First-principles data

DFT (PBE) predicts that a freestanding sheet of Hf<sub>2</sub>TiS<sub>3</sub>Se<sub>3</sub> has a calculated smallest direct gap of 0.754 eV.
DFT (r2SCAN) gives ordered MgSn<sub>0.5</sub>Ge<sub>0.5</sub>O<sub>3</sub> (R3, no. 146) a calculated band gap E<sub>g</sub> of 2.95 eV.
AM05 predicts that TiMoGe (P-62m, no. 189) (remark: doubtful: it includes the strain energy of another functional's geometry) has an E<sub>f</sub> of -0.44 eV/atom.
PET-OMat-S+D3(BJ) (machine-learned potential) predicts that Sn<sub>2</sub>PtSe<sub>6</sub> (P-3m1, no. 164) (1.5 GPa) has a cell volume per atom of 22.6 Å³ per atom.
DFT (PBE) gives W<sub>3</sub>SnSSe<sub>7</sub> (P3m1, no. 156) (-2.4% (0001) biaxial strain, out-of-plane dimension fixed) an electronic DOS in a window of about ±0.4 eV centered on the Fermi energy of 0.185 states/eV per atom.
DFT (PBEsol) predicts that ordered In<sub>0.75</sub>Ga<sub>0.25</sub>P<sub>0.5</sub>As<sub>0.5</sub> (P3m1, no. 156) has a cell volume per atom of 25.4 Å³ per atom.
DFT (PBE) gives ordered MgS<sub>0.2</sub>Te<sub>0.8</sub> (R3m, no. 160) an E<sub>f</sub> of -0.94 eV/atom.
PBEsol+D3(BJ) predicts that Al4Se3S (P3m1) (+1.6% biaxial strain in the (0001) plane) has an energy relative to the unstrained structure of 4.287 meV/atom and an average in-plane stress (σ<sub>xx</sub> + σ<sub>yy</sub>)/2 (tensile > 0) of 1.811 GPa.
MACE-MPA-0 (machine-learned potential) gives Sn<sub>3</sub>Hf<sub>3</sub>P<sub>5</sub>N<sub>3</sub> (P-6, no. 174) (remark: without LO-TO splitting) an ω<sub>max</sub>(Γ) of 569 cm-1.
rSCAN predicts that TaAl (P4/mmm, no. 123) (+1% [001] uniaxial strain) has a cell volume per atom of 16.7 Å³ per atom.
Experiment gives unstrained SrTiO3 (I4/mcm) a = 5.511, c = 7.796 Å (diffraction). Experiment gives unstrained SrTiO3 (cubic perovskite, Pm-3m) a density of 5.116 g/cm³ (X-ray density). DFT (PBEsol) predicts that tetragonal STO (I4/mcm, no. 140) (under biaxial strain of +0.75% in the (001) plane) has a unit-cell parameter a of 5.537 angstrom, a c-axis length of 7.776 angstrom, a density of 5.112 g/cc, an average nearest-neighbor distance of 2.095 angstrom, a d<sub>min</sub>(O–first shell) of 1.944 angstrom and a distance from O to its farthest first-shell neighbor of 1.963 angstrom.
PET-MAD-S 1.6 (machine-learned potential) predicts that ordered In<sub>2.5</sub>Ga<sub>0.5</sub>AlN<sub>3</sub>Sb (Pm, no. 6) has an E<sub>f</sub> of -0.39 eV/atom.
In experiments on SiO2 (P42/mnm), the optical gap is 8.75 eV (single crystal, 290 K, optical absorption threshold). DFT (PBE) predicts that α-cristobalite silica (P4<sub>1</sub>2<sub>1</sub>2, no. 92) has a calculated smallest direct gap of 5.556 eV.
Measurements on unstrained Y2Ge2O7 (P43212) find a volume of 13.01 Å³/atom (295 K, diffraction). DFT (r2SCAN) gives cubic pyrochlore yttrium pyrogermanate (+2.4% [111] uniaxial strain) a cell volume per atom of 11.2 Å³ per atom.
In the lab, ScNbO4 (monoclinic wolframite-type, P2/c) shows a band gap of 4.8 eV (powder, UV-vis diffuse reflectance). PBE0 predicts that scandium niobate (ScNbO<sub>4</sub>) (P-4m2, no. 115) has a calculated smallest direct gap of 4.140 eV.
DFT (PBEsol) gives Si<sub>2</sub>GeO<sub>6</sub> (C222, no. 21) (under biaxial strain of +1.5% in the (001) plane) a unit-cell parameter a of 5.220 angstrom, a b lattice parameter of 9.183 angstrom, a c-axis length of 5.562 angstrom, a density of 2.800 g/cc, an average nearest-neighbor distance of 1.634 angstrom and a d<sub>min</sub>(Ge–first shell) of 1.734 angstrom.